First-principles data

1. 10H-ZnS, (11-20) in-plane biaxial strain of -1.5%: r²SCAN lowest optical-branch frequency at the BZ center (negative for an imaginary mode) 27.19 1/cm, mean electronic dielectric constant ε_∞ 5.430, long-wavelength refractive index n_∞ averaged over polarisation directions 2.330; vs measured: unstrained ZnS (cubic, F-43m): electronic permittivity 5.13; unstrained ZnS (β, cubic, F-43m): refractive index 2.368 (single crystal, at 589 nm)
2. orthorhombic Pt2B (Pnnm): r2SCAN+SOC cell volume per atom 13 A^3/atom
3. rhombohedral SnCsSb (R3m): PET-OMat-S+D3(BJ) (machine-learned potential) bulk elastic modulus 23 GPa
4. MgPdNiIn (F-43m): SevenNet-l3i5 (machine-learned potential) bulk elastic modulus 114 GPa
5. hexagonal Ru3Sb (P63/mmc): r²SCAN N(E) within ~0.2 eV of E_F 1.507 states/eV per atom
6. monoclinic Nb2BaO6 (C2/m): evGW0@PBEsol calculated band-gap energy 5.9 eV; vs measured: Nb2BaO6 (C2221): band gap 3.77 eV (powder, diffuse reflectance)
7. rhombohedral Bi2Ca3Se6 (R-3m): rVV10 cell volume per atom 28 A^3/atom
8. orthorhombic Sn4AuCuMg2Ba4 (Imm2): HSE12s cell volume per atom 33 A^3/atom
9. Sn4Ge7Si (P3m1): LDA N(E) within ~0.4 eV of E_F 0.177 states/eV per atom
10. rhombohedral ScLaPS (R3m): r²SCAN density ρ 4.598 g/cc, mean NN distance 2.745 Å, lattice parameter along the a axis 3.965 Å, unit-cell parameter c 19.65 Å, average nearest-neighbor distance at the 6-coordinate Sc site 2.700 Å
11. tetragonal Al6PAs3Sb2 (P-4m2): TM (remark: doubtful) electron effective mass 0.24 m_0
12. orthorhombic MoPAs (Cmc21): r2SCAN+rVV10 N(E) within ~0.2 eV of E_F 0.160 states/eV per atom
13. TaSi2 (Cmcm): LDA N(E) within ~0.2 eV of E_F 0.411 states/eV per atom
14. Zr6WPt (I4/mmm), at 4.5 GPa: AM05 N(E) within ~0.2 eV of E_F 1.036 states/eV per atom
15. monoclinic GaIn3Sb4Se4 (Cm): PET-OMAD-S+D3(BJ) (machine-learned potential) bulk elastic modulus 26 GPa
16. rhombohedral Al2GaIn2N5 (R3m): r²SCAN electron effective mass 0.16 m_0
17. orthorhombic CuPtLaCa (Amm2): SevenNet-0 (machine-learned potential) bulk elastic modulus 58 GPa
18. alpha-Ti (P63/mmc), -1.2% biaxial strain in the (10-10) plane: HISS calculated band-gap energy 0.0 eV; vs measured: unstrained Ti (P63/mmc): band gap 0 eV (a metal, no gap)
19. tetragonal Mo3Nb2Ti (P4/mmm): PET-OMAD-S (machine-learned potential) cell volume per atom 16 A^3/atom
20. rhombohedral ordered Ga0.4Al0.6N (R3m): PET-OMAD-S (machine-learned potential) formation energy per atom -1.1 eV atom⁻¹
21. rhombohedral NiLa (R-3m): PET-OMat-S (machine-learned potential) cell volume per atom 26 A^3/atom
22. monoclinic ordered Mg0.6Zn0.4O (C2/m), (010) in-plane biaxial strain of +0.75%: MACE-MPA-0 (machine-learned potential) cell volume per atom 10 A^3/atom
23. rhombohedral BiCd2SbO6 (R-3): HSE06 calculated band-gap energy 2.8 eV
24. tetragonal InNb3 (P4/mmm): PBEsol formation energy per atom 0.0 eV atom⁻¹